sinoite (disilicon dinitride oxide), (001) biaxial strain, ε = +2.4%
functional: DFT-PBEsol
longest distance from Si to its first shell of neighbours: 1.754 Å
strain normal to the (001) plane: -0.854 %

Mg3Ru2 (P4132)
functional: DFT-PBEsol
volume: 16.3 Å³ per atom
lab value: volume 16.68 Å³/atom (293 K, diffraction)

Hf2TiO6 (Immm, orthorhombic)
functional: hybrid DFT (HSE06)
theoretical band gap: 3.24 eV

arsenic trisulfide (As2S3), isolated sheet, in-plane uniaxial ε = +1%, ⊥ shortest lattice translation
functional: PBEsol+D3
theoretical band gap: 1.78 eV